Calculated properties

At the PET-MAD-S 1.6 (machine-learned potential) level, In2Ga5AlN8 (P3m1) shows an atomic volume of 12.3 Å3/atom.

At the MACE-MPA-0 (machine-learned potential) level, tin(IV) nitride (Sn3N4) (I-43d) (remark: without LO-TO splitting) shows a highest-frequency Γ mode without LO–TO splitting of 655 cm⁻¹.

According to PET-MAD-S 1.6 (machine-learned potential), ZrNbCN (P4/mmm) (remark: without LO-TO splitting) has a highest-frequency Γ mode without LO–TO splitting of 569 cm⁻¹.

According to r2SCAN, ReTiMo2Te8 (Pmm2) (+2.25% shear strain between [100] and [010]) has a near-Fermi-level density of states (DOS, window half-width ≈ 0.4 eV) of 0.518 states/eV per atom.

According to LDA, AlW3 (Fm-3m) has a N(E_F) of 0.826 states/eV per atom and an average Fermi velocity of 4.864 10⁵ m/s.

At the rSCAN level, a free-standing 2D crystal of cadmium(II) iodide (CdI2) (remark: doubtful: it includes the strain energy of another functional's geometry) shows an enthalpy of formation of -0.86 eV atom⁻¹.

Experimentally, unstrained LiGaS2 (Pna21) has a volume of 20.01 Å³/atom (diffraction). According to PET-OMAD-S+D3(BJ) (machine-learned potential), lithium gallium sulfide (LiGaS2) (P-3m1) (+3% biaxial strain in the (0001) plane) has an atomic volume of 16.2 Å3/atom.

According to PET-OMat-S (machine-learned potential), TiNbC2 (P4/mmm) has an incompressibility of 268 GPa.

At the r2SCAN level, GaScBN3 (P3m1) shows a directional harmonic mean hole mass ⟨1/m_h*⟩⁻¹ of 0.698 mₑ.

According to MACE-MPA-0 (machine-learned potential), Nb5C2N3 (R-3m) has an incompressibility of 301 GPa.

At the LDA level, orthorhombic silver(I) sulfate shows a directional harmonic mean hole mass ⟨1/m_h*⟩⁻¹ of 1.248 mₑ.

At the PBE level, MnCo7 (P4/mmm) (+2% biaxial strain in the (110) plane) shows a near-Fermi-level density of states (DOS, window half-width ≈ 0.2 eV) of 1.282 states/eV per atom, a spin polarization near the Fermi level of -72.29 %, a maximum local spin moment of 3.083 μB and a mean in-plane stress (negative in compression) of 6.574 GPa.

According to LDA, germanium(IV) selenide (GeSe2) (P-3m1) has a lowest ω_opt(Γ) (< 0 if imaginary) of 127.7 cm⁻¹.

In the lab, SrTiO3 (Pm-3m) shows a smallest direct gap of 3.75 eV (cubic perovskite). According to HSEsol, cubic strontium titanium oxide has a calculated E_g^dir of 3.530 eV.

At the PBE level, HfTiSi2O8 (I-4m2) (remark: doubtful: it includes the strain energy of another functional's geometry) shows an enthalpy of formation of -2.88 eV atom⁻¹.

According to r2SCAN, wurtzite magnesium telluride has a directional harmonic mean hole mass ⟨1/m_h*⟩⁻¹ of 0.509 mₑ.

According to SCAN, Na6SbAsO8 (P23) has an average electron effective mass of 0.45 mₑ.

According to RPBE, Cu2ScGaO4 (P-3m1) has a polycrystalline shear modulus in the Voigt-Reuss-Hill approximation of 44.44 GPa, a Young's modulus (Voigt–Reuss–Hill average) of 119.2 GPa, a C11 of 184.9 GPa, a C12 of 62.35 GPa and a C13 of 82.70 GPa.

At the LDA (VWN) level, B11 TiCu shows a near-Fermi-level density of states (DOS, window half-width ≈ 0.2 eV) of 0.603 states/eV per atom and an average Fermi velocity of 3.958 10⁵ m/s.

At the PBE0 level, Cs2PbSnBr6 (P4/mmm) (+3.6% uniaxial strain along [100], other dimensions held) shows a calculated E_g^dir of 2.469 eV.

According to PET-MAD-S 1.6 (machine-learned potential), SiGe5N8 (Pm) has an enthalpy of formation of -0.37 eV atom⁻¹.

According to LDA, ZrMoS4 (P-6m2) has an atomic volume of 18.7 Å3/atom.

At the PBEsol level, Ti2AgCu (P4mm) shows an enthalpy of formation of -0.10 eV atom⁻¹.

At the MACE-MPA-0 (machine-learned potential) level, Cu2MgSiSe4 (P-3m1) shows a C44 of 4.99 GPa.